Calculated properties

- tetragonal CuAgCdSnSe4 [I-4, #82]: TASK directional harmonic mean hole mass ⟨1/mh*⟩⁻¹ 0.210 m_e
- trigonal Rb2TeO3 [P321, #150], (0001) biaxial strain, ε∥ = +1.5%, ε⊥ = 0: HSE06 (remark: without LO-TO splitting) top zone-centre optical mode 784 1/cm
- In2GaN3 [P-3m1], -1.5% uniaxial strain along [0001]: GW (G0W0@HSE06) computed min. direct gap 1.882 eV
- Hf3Rh2Cu [P4/mmm]: SevenNet-l3i5 (machine-learned potential) (remark: doubtful: it relaxed to a cell whose proportions differ from the given one's by over 8%) mean atomic volume 17 Å3/atom
- RbNa2BN2 [I4/mmm]: GGA-PBEsol directional harmonic mean hole mass ⟨1/mh*⟩⁻¹ 2.227 m_e, G_VRH 16.00 GPa, aggregate Young's modulus Y (VRH) 42.91 GPa, stiffness matrix element C11 80.03 GPa, stiffness matrix element C12 22.77 GPa
- InAl3As3Bi [P3m1]: PET-OMat-S (machine-learned potential) compression modulus 53 GPa
- monoclinic LuWN3 [Pm, #6]: GGA-PBEsol (remark: doubtful) mean κ_lat (T = 300 K) 16.54 W/mK, mean phonon thermal conductivity κph at room temperature, excluding phonon-isotope scattering 16.59 W/mK
- tetragonal RhCu7 [P4/mmm, #123]: PET-OMAD-S (machine-learned potential) (remark: without LO-TO splitting) top zone-centre optical mode 253 1/cm
- KTlS [P3m1]: GGA-PBEsol stiffness matrix element C13 13.58 GPa, stiffness matrix element C33 29.30 GPa, stiffness matrix element C44 9.85 GPa, VRH Poisson's ratio 0.297, longitudinal acoustic velocity (polycrystalline average) 2.487 km/s, polycrystalline transverse sound velocity 1.338 km/s
- tetragonal Mg4Rh4PbSi3 [I4mm, #107]: PET-MAD-S 1.6 (machine-learned potential) (remark: without LO-TO splitting) top zone-centre optical mode 354 1/cm
- orthorhombic Ga3BP4 [Pmm2, #25]: r²SCAN (remark: doubtful) average electron effective mass 0.39 m_e
- trigonal Hg4Zn2S3Se3 [P3m1, #156], (0001) biaxial strain, ε = -2.25%: Stillinger-Weber (force field) E_strained − E_unstrained 8.887 meV atom⁻¹, mean in-plane stress σ∥ (positive = tensile) -2.526 GPa
- orthorhombic Cu2GeS2Te [Imm2, #44], under uniaxial strain of +2% in the [010] direction: r²SCAN mean atomic volume 21 Å3/atom
- monoclinic ordered MoS0.5SeTe0.5 [Pm, #6], (001) biaxial strain, ε = -1%: LDA computed min. direct gap 1.213 eV
- tetragonal Sr2SiAl7 [P-4m2, #115]: GGA-PBEsol computed Eg 0.0 eV
- rhombohedral CaMgZnWO6 [R3, #146]: r²SCAN highest phonon frequency at q = 0 for the cell used in the calculation 793.8 1/cm, energy of mixing ΔE_mix (reference states: CaZn2WO6 and CaMg2WO6, both in space group R3) 9.262 meV atom⁻¹
- tetragonal CdBe4SSe4 [I-4m2, #119]: GGA-PBEsol frequency of the lowest Γ-point optical mode (negative values denote imaginary frequencies) 48.70 1/cm, direction-averaged optical dielectric constant 6.395, directionally averaged long-wavelength refractive index 2.529, double refraction (ne − no) 0.050
- tetragonal ordered Sr0.5Ca1.5Zn [P4mm, #99]: r2SCAN+SOC formation enthalpy -0.2 eV atom⁻¹
- ilmenite-type LiNbO3, shear strain of +1.5% between the [1-100] and [11-20] directions: PET-OMat-S (machine-learned potential) frequency of the lowest Γ-point optical mode (negative values denote imaginary frequencies) 158.3 1/cm
- trigonal TaSnS2Se2 [P3m1, #156]: HSE06+D3(BJ) formation enthalpy -0.6 eV atom⁻¹
- V5Ga [Cmmm]: r²SCAN frequency of the lowest Γ-point optical mode (negative values denote imaginary frequencies) 135.2 1/cm
- cubic Sr6AlFeO2 [Fm-3m, #225], under uniaxial strain of -1.5% in the [111] direction: GGA-PBEsol D(E) averaged from about 0.2 eV below to about 0.2 eV above EF 1.105 states/eV per atom, spin polarization around the Fermi energy -60.61 %, maximum spin magnetic moment on a single atom 2.752 Bohr magnetons, E_strained − E_unstrained 1.338 meV atom⁻¹, applied uniaxial stress (σ > 0 for tension) -1.136 GPa
- rhombohedral Ba2LaRuO6 [R-3, #148]: SevenNet-0 (machine-learned potential) (remark: not the ground state) mean atomic volume 16 Å3/atom [expt.: Ba2LaRuO6 (P-1): volume 15.59 Å³/atom (diffraction)]
- LaAu2Pb2 [I4/mmm]: WC mean atomic volume 26 Å3/atom
- tetragonal Cu2CdTiS4 [I-42m, #121]: r²SCAN (remark: without LO-TO splitting) top zone-centre optical mode 411 1/cm
- monoclinic ordered W0.75Mo0.25SO [Pm, #6], -3% [100] uniaxial strain, lateral dimensions fixed: rVV10 (remark: without LO-TO splitting) top zone-centre optical mode 622 1/cm
- hexagonal TiZnGa [P-6m2, #187]: GGA-PBEsol (remark: without LO-TO splitting) top zone-centre optical mode 265 1/cm
- orthorhombic ordered In0.25Al0.75P0.75Sb0.25 [Pmm2, #25], at the lattice parameters of GaAl3P3Sb: AM05 computed Eg 0.7 eV
- tetragonal Ni2CuAl [I4/mmm, #139]: mBEEF formation enthalpy -0.5 eV atom⁻¹ [expt.: Ni2CuAl (alloy, Pm-3m): formation enthalpy -155.6 kJ/mol, or -0.4032 eV/atom (high-temperature direct reaction calorimetry)]
- wurtzite ZnO [P63mc], +1.5% shear strain between [1-100] and [11-20]: WC computed min. direct gap 0.679 eV [expt.: unstrained ZnO (P63mc): band gap 3.44 eV]
- cubic Ca2AgSn [Fm-3m, #225]: r²SCAN ρ_calc 4.787 g cm⁻³, average nearest-neighbour interatomic distance 3.257 Å, unit-cell parameter a 7.522 Å, average of the 8 shortest interatomic distances from the Ca site 3.257 Å
- hexagonal ZrOsSi [P-62m, #189]: SevenNet-l3i5 (machine-learned potential) mean atomic volume 16 Å3/atom